SrSn2 in P4332 by PET-MAD-S 1.6 (machine-learned potential) (remark: without LO-TO splitting) => maximum zone-center phonon frequency (no LO-TO splitting) 180 cm⁻¹
wurtzite gallium(III) antimonide, +2.4% uniaxial strain parallel to [11-20] by SevenNet-l3i5 (machine-learned potential) (remark: without LO-TO splitting) => maximum zone-center phonon frequency (no LO-TO splitting) 175 cm⁻¹; vs lab value: GaSb (F-43m): highest zone-centre phonon = 226 cm⁻¹ (by Raman scattering, on a bulk sample)